Simulation summary

| Compound | Space group | System | Functional | Remark | Result | lab value |
|---|---|---|---|---|---|---|
| Sn2InN | P63/mmc | - | DFT (PBEsol) | - | E_f 0.21 eV per atom | - |
| Ba4OBr6 | P63mc | under uniaxial strain of -0.75% in the [0001] direction | DFT (PBE) | - | a 10.53 Å; unit-cell edge length c 8.016 Å; D_calc 4.505 g/cm³; average nearest-neighbour interatomic distance 2.991 Å; minimum first-shell distance around O 2.560 Å; maximum first-shell O–neighbour separation r_max 2.572 Å | unstrained Ba4OBr6 (P63mc): a = 10.301 Å (single crystal, 173 K, single-crystal X-ray diffraction) |
| Li (metallic lithium) | Im-3m | - | SevenNet-0 (machine-learned potential) | - | cell volume per atom 20.1 Å³/atom | volume 21.61 Å³/atom (293 K, diffraction) |
| ZnSnPSb | I212121 | at the lattice parameters of ZnSnPAs | DFT (PBEsol) | doubtful: the gap is so narrow that the bands may be crossed or inverted | calculated min. direct gap 0.036 eV | - |
| Pb2SnTiO6 | P4mm | - | DFT (PBEsol) | - | cell volume per atom 13.0 Å³/atom | - |
| SnGeTi2O8 | P3 | at 6 gigapascals | MACE-MPA-0 (machine-learned potential) | - | cell volume per atom 18.4 Å³/atom | - |
| Si8C5Ge3 | Pm | at 10 GPa | PW91 | - | near-Fermi-level density of states (DOS, window half-width ≈ 0.4 eV) 0.175 states/eV per atom | - |
| L10 NiFe | P4/mmm | - | r2SCAN meta-GGA | doubtful: it includes the strain energy of another functional's geometry | E_f -0.09 eV per atom | - |
| ordered MoS0.5Se1.5 | - | atomically thin sheet | r2SCAN meta-GGA | doubtful | electron affinity χ 4.28 eV | - |
| Fe2Ir3PdNi2 | Pmm2 | - | PET-OMat-S (machine-learned potential) | not the ground state; without LO-TO splitting | highest Γ-point phonon frequency 244 cm^-1 | - |
| TiTaNbC3 | I4mm | under biaxial strain of -0.8% in the (001) plane | r2SCAN meta-GGA | - | cell volume per atom 10.8 Å³/atom | - |
| CdZn3SO3 | Pm | - | r2SCAN meta-GGA | - | calculated band-gap energy 0.69 eV | - |